1. Cd2Hg2S3Se in Pm, -2.25% biaxial strain in the (010) plane: PET-MAD-S 1.6 (machine-learned potential) V/N 26.0 Å3/atom
2. CaAu4P2 in R-3m: DFT-r2SCAN V/N 19.1 Å3/atom
3. CeCu2Pb2 in I4/mmm: MACE-MPA-0 (machine-learned potential) V/N 23.3 Å3/atom
4. Cd4Se3Te in Cm, +1.2% biaxial strain in the (100) plane: vdW-DF-cx V/N 30.1 Å3/atom
5. Ti7Bi in I4/mmm: DFT-PBEsol V/N 17.5 Å3/atom
6. VCoGe in I4mm: DFT-PBEsol V/N 12.1 Å3/atom
7. Zn5HgSe3Te3 in P3m1: DFT-r2SCAN V/N 26.7 Å3/atom
8. 1T-tantalum(IV) sulfide in P-3m1, -2.25% uniaxial strain along [11-20]: rev-vdW-DF2 V/N 18.8 Å3/atom [lab value: unstrained TaS2 (Fmm2): volume 35.06 Å³/atom (diffraction)]
9. Sc8Pt4Cu2ZnCd in P2/m: DFT-HSE06 V/N 18.1 Å3/atom
10. TaMoW2 in Fm-3m: DFT-HSE06 V/N 16.1 Å3/atom
11. Ta7Cu6 in R-3m: EAM (force field) V/N 14.9 Å3/atom
12. ZrCrSb in Pnma, +0.8% uniaxial strain along [010]: r2SCAN+rVV10 V/N 19.8 Å3/atom
13. Ta2GeSeTe in P3m1: rev-vdW-DF2 V/N 22.3 Å3/atom
14. HgPbZn2S3Se in Cm: DFT-HSE06 V/N 26.6 Å3/atom
15. Ni2GeS4 in Fd-3m, -3% biaxial strain in the (001) plane: vdW-DF3-opt1 V/N 16.5 Å3/atom
16. C13H12N2O2 in P-1, +2.4% biaxial strain in the (001) plane: rVV10 V/N 9.4 Å3/atom [lab value: unstrained C13H12N2O2 (P-1): volume 10.06 Å³/atom (298 K, diffraction)]
17. MgFeO2 in Pmmm: DFT-PBEsol V/N 9.4 Å3/atom
18. CI3F in Pnma, at 1.5 GPa: MACE-MPA-0+D3(BJ) (machine-learned potential) V/N 29.8 Å3/atom
19. NaCl-type cadmium selenide, -0.75% uniaxial strain along [001]: AM05 V/N 22.4 Å3/atom [lab value: unstrained CdSe (P63mc): volume 28.05 Å³/atom (diffraction)]
20. Sb4S3Se2Te in P3m1, +0.75% uniaxial strain along [1-100]: HSE06+D3 V/N 27.0 Å3/atom
21. Zn3SnHg2S6 in P1, -1.2% uniaxial strain along [100]: DFT-PBEsol V/N 22.9 Å3/atom
22. MoRh2Pt in Pmm2, +0.75% uniaxial strain along [010]: DFT-PBEsol V/N 14.3 Å3/atom
23. Al3B4P5As2 in Imm2: DFT-PBEsol V/N 15.6 Å3/atom
24. hcp Ar in P63/mmc: r2SCAN+D3(BJ) V/N 37.1 Å3/atom